How well do first-principles methods describe K7BaY2B15O30 (R32)?

Volume
- calculated, r²SCAN: 14.07 Å³/atom
- experiment: 13.92 Å³/atom (296 K, diffraction)